Crystal & Symmetry & Case & Theory & Volume [Å³/atom] & experimental value \\
\hline
V4 W1 Zr1 & F4̄3m & - & HSE03 & 15.0 & - \\
BaSrO4 & Cmmm & - & BEEF-vdW & 16.2 & - \\
Al2 La1 Si2 & P3̄m1 & - & HSE06 & 21.6 & - \\
Cu1 Mg1 P1 & P6₃mc & - & OFR2 & 14.7 & - \\
MgCd4Se5 & I-4 & - & PBEsol+D3(BJ) & 27.5 & - \\
Cd2PtO4 & Pbam & - & optB86b-vdW & 12.5 & - \\
dimanganese arsenide & P4/nmm & +2% axial strain in the [100] direction & r2SCAN & 15.8 & unstrained Mn2As (P4/nmm): volume 14.86 Å³/atom (diffraction) \\
8H-carborundum & - & - & Vashishta (force field) & 10.3 & volume 10.34 Å³/atom (8-layer polytype, diffraction) \\
Ga3 In2 P4 Sb1 & Imm2 & - & HSE12s & 24.0 & - \\
Co1 Sc2 & I4/mcm & - & HSE12s & 18.6 & volume 19.04 Å³/atom (diffraction) \\
elemental silicon & C2/m & under 0.5 GPa pressure & r2SCAN & 20.8 & Si (Fd-3m) at ambient pressure: volume 20.02 Å³/atom (diffraction) \\
Ta4W3 & I4/mmm & - & MACE-MPA-0 (machine-learned potential) & 17.2 & - \\
Ba1 Ca2 La1 Ni1 & P4/mmm & - & r2SCAN & 37.3 & - \\
Ge2 La1 Pd1 Si1 & I4mm & - & r2SCAN & 19.6 & - \\
C2 Ge1 Si2 Sn1 & P3m1 & - & LDA & 14.9 & - \\
α-titanium & - & - & PET-OMAD-S (machine-learned potential) & 16.7 & volume 17.64 Å³/atom (diffraction) \\